Within PBE+D3(BJ), LaTe (No. 225) (in the InTe lattice) is found to have a calculated E$_{gap}$ of 0.0 eV. Experiment gives unstrained LaTe (NaCl type, Fm-3m) a band gap of 0 eV (a metal, no gap).
zinc-blende InP (F-43m) (+1.5% uniaxial strain along [001]) was studied in GFN1-xTB (tight binding), where its average volume per atom equals 27 A^3/atom. Experimentally, unstrained InP (F-43m) has a volume of 25.03 Å³/atom (diffraction).
Au was studied in PBEsol, where its room-temperature resistivity equals 2 μΩ·cm. As measured, it has a resistivity of 2.3 μΩ cm (bonding wire).
Within r2SCAN, Pd2CuAu (P3m1) (on the lattice of Pd2CuIn) (remark: doubtful) is found to have an electronic DOS in a window of about ±0.2 eV centered on the Fermi energy of 0.691 states/eV per atom.